Computed values

tantalum vanadium oxide (Ta3VO10) in No. 6, +1.6% biaxial strain parallel to (001)
functional: SevenNet-l3i5 (machine-learned potential)
volume per atom: 14.0 Å3/atom

ruthenium molybdenum silicide (RuMo2Si6) in No. 164
functional: MACE-MPA-0 (machine-learned potential)
volume per atom: 14.9 Å3/atom

BeZnSe2 in I-42d
functional: SevenNet-0 (machine-learned potential)
volume per atom: 20.4 Å3/atom

tetragonal scheelite bismuth vanadium tetraoxide in No. 88
functional: DFT (PBE)
volume per atom: 13.1 Å3/atom
expt.: BiVO4 (Pbcn): volume = 13.51 Å³/atom (diffraction)

PbGe2SnTe5 in P3m1, P3m1 order with 20% unlike pairs
functional: rev-vdW-DF2
volume per atom: 30.3 Å3/atom

SbAlPAs in No. 25
functional: PET-OMAD-S (machine-learned potential)
volume per atom: 21.4 Å3/atom

bcc elemental iron
functional: DFT (PBEsol)
volume per atom: 10.8 Å3/atom
expt.: volume = 11.78 Å³/atom (diffraction)

zirconium tin carbide (ZrSnC2) in No. 115
functional: DFT (PBEsol)
volume per atom: 16.2 Å3/atom